Computed values

Q: What does LDA+U give for Ir₂CrGaO₈ [Immm]?
A: The density of electronic states g(E) within roughly 0.4 eV on either side of the Fermi level is 0.425 states/eV per atom, the spin polarization near E_F is 0.65 % and the largest local spin magnetic moment μ_spin is 2.705 μ_B.

Q: What does r2SCAN+SOC give for W₂GaC [Cm]?
A: The density of electronic states g(E) within roughly 0.4 eV on either side of the Fermi level is 0.557 states/eV per atom.

Task: estimate the AM05 result for In₃SbSeS [Cmcm].
Answer: density of electronic states g(E) within roughly 0.4 eV on either side of the Fermi level 0.326 states/eV per atom

Task: estimate the rVV10 result for Hf2ZrMoSe8 [C2/m] (remark: not the ground state; doubtful: two programs disagree under rVV10).
Answer: density of electronic states g(E) within roughly 0.4 eV on either side of the Fermi level 0.355 states/eV per atom and largest local spin magnetic moment μ_spin 1.522 μ_B

Q: What does HSE06 give for La6MnZnN2 [I4/mmm]?
A: The density of electronic states g(E) within roughly 0.4 eV on either side of the Fermi level is 0.596 states/eV per atom, the spin polarization near E_F is -15.54 % and the largest local spin magnetic moment μ_spin is 4.830 μ_B.

Q: What does vdW-DF give for ZrNbMoN₃ [P-3m1]?
A: The density of electronic states g(E) within roughly 0.4 eV on either side of the Fermi level is 0.420 states/eV per atom.

Task: estimate the WC result for ordered TaGe₀.₅Si₁.₅ [P4/nmm].
Answer: density of electronic states g(E) within roughly 0.4 eV on either side of the Fermi level 0.285 states/eV per atom

Task: estimate the HSE06 result for TaB₂ [P6₃/mmc].
Answer: density of electronic states g(E) within roughly 0.4 eV on either side of the Fermi level 0.082 states/eV per atom, modulus of rigidity (Hill average) 256.5 GPa, VRH-averaged elastic modulus E 599.9 GPa, elastic modulus C11 606.9 GPa, elastic modulus C12 134.8 GPa and elastic modulus C13 136.1 GPa
Experimentally, TaB2 (P6/mmm) has a shear modulus of 228 GPa (powder) and a Young's modulus of 550 GPa.

Task: estimate the HSE06 result for LaTaNbIr2 [F222].
Answer: density of electronic states g(E) within roughly 0.4 eV on either side of the Fermi level 0.504 states/eV per atom, max. Γ phonon freq. (computed cell) 258.0 cm^-1 and mixing energy relative to LaTa₂Ir₂ and LaNb₂Ir₂ in the I4/mmm structure 0.572 meV atom⁻¹

Task: estimate the LDA result for TiNbB₄ [Pmmm] (1 + 1 superlattice).
Answer: density of electronic states g(E) within roughly 0.4 eV on either side of the Fermi level 0.256 states/eV per atom

Q: What does r²SCAN give for ScSbSe [P4/nmm]?
A: The density of electronic states g(E) within roughly 0.4 eV on either side of the Fermi level is 0.434 states/eV per atom.

Q: What does optB86b-vdW give for CoNiCuIn [Pmmm]?
A: The density of electronic states g(E) within roughly 0.4 eV on either side of the Fermi level is 1.076 states/eV per atom, the spin polarization near E_F is -50.49 % and the largest local spin magnetic moment μ_spin is 0.957 μ_B.